Simulation summary

formula  space group  system  method  remark  result  observed
cubic TiMn2Ga  Fm-3m  -  DFT (PBEsol)  doubtful  volume 12.6 Å³/atom  -
β-RbSiH3  -  -  DFT (PBEsol)  without LO-TO splitting  highest zone-center phonon 1867 cm-1  -
α-Ti  P63/mmc  shear strain of +4.5% between the [11-20] and [1-100] directions  DFT-LDA  -  density of states within about 0.2 eV of the Fermi level 1.188 states/eV per atom; mean Fermi velocity 2.680 10⁵ m/s; energy relative to the unstrained cell 4.168 meV/atom; shear stress 1.421 GPa  -
chalcopyrite ZnSiAs2  -  under 1.5 GPa  DFT (PBEsol)  -  theoretical band gap 0.99 eV  ZnSiAs2 (chalcopyrite, I-42d) at ambient pressure: band gap 1.7 eV (298 K)
ZrNb4  C2/m  on the lattice of TiNb4  r2SCAN meta-GGA  -  density of states within about 0.2 eV of the Fermi level 1.432 states/eV per atom  -
monoclinic Ti4MoWC4  Pm  +1.5% isotropic strain within the (001) plane  DFT (PBEsol)  -  volume 11.6 Å³/atom  -
orthorhombic SnSi3  Cmcm  -  DFT (PBEsol)  -  electron-phonon coupling constant λ 0.562; electrons' mean free path at 300 K 7.159 nm  -
tetragonal In2Ga3Sb5  I-4m2  -  r2SCAN+SOC  doubtful: it includes the strain energy of another functional's geometry  formation energy -0.22 eV/atom  -
trigonal SnGe5  P3m1  -  DFT (PBEsol)  without LO-TO splitting  highest zone-center phonon 273 cm-1  -
orthorhombic In2PSb  Pmc21  -  DFT (PBEsol)  -  lowest optical phonon at the zone centre (negative if imaginary) 33.29 cm⁻¹  -
monoclinic HgSe  C2/m  -  optB88-vdW  -  volume 26.2 Å³/atom  HgSe (F-43m): volume 27.98 Å³/atom (diffraction)
TaP  I41md  -1.6% uniaxial strain along [110]  r2SCAN meta-GGA  -  volume 15.6 Å³/atom  -